DFT results

(001)-oriented B20 PtAl surface in P2_13, 7.4 Å film
functional: PBE
DOS within ~0.2 eV of EF: 0.323 states/eV per atom

(0001)-oriented beta-Sn3N4 surface, 6.9 Å film
functional: PBEsol+D3
E_vac − E_CBM: 5.50 eV

In6Te5S, free-standing 2D crystal
functional: PBE
remark: doubtful
E_vac − E_VBM: 5.47 eV

BaNi2As2 in C2/m
functional: PBEsol
shortest interatomic contact: 2.319 Å

Na3AgGe2S6 in P1
functional: MACE-MPA-0 (machine-learned potential)
formation energy: -0.68 eV per atom

CdHg3I3Br5 in Pmm2
functional: MACE-MPA-0+D3(BJ) (machine-learned potential)
average volume per atom: 35.9 A^3/atom

cubic K2SiF6 in Fm-3m, (110) surface, 5.8 Å film
functional: PBE
calculated minimum direct band gap: 6.666 eV
measured: bulk K2SiF6 (Fm-3m): optical gap = 9.6 eV (powder, 7.3 K, exciton peak in synchrotron VUV luminescence excitation spectrum)

Ca3PI3 in I4_132, neutral copper at an interstitial site, 28-atom cell
functional: PBEsol
remark: doubtful
net spin magnetisation per cell: 0.328 μ_B
largest local magnetic moment (spin contribution): 0.009 μ_B

(001)-oriented cubic Ti2C surface, 6.4 Å film
functional: MACE-MPA-0 (machine-learned potential)
E_surf: 2.15 J m⁻²

orthorhombic PtSi in Pnma, (001) surface, 11.8 Å film
functional: r2SCAN
DOS within ~0.2 eV of EF: 0.251 states/eV per atom

LiFeP in P4/nmm, neutral antisite iron on the lithium sublattice, 24-atom cell, from the pure elements
functional: PBEsol
E_form: 1.46 eV

Sb2Te3, neutral antisite antimony on the tellurium sublattice (3-fold site) in a sheet, under -2% of biaxial strain in its plane, 45-atom cell, Sb-rich
functional: r2SCAN
remark: doubtful: it includes the strain energy of another functional's geometry
E_form: 0.64 eV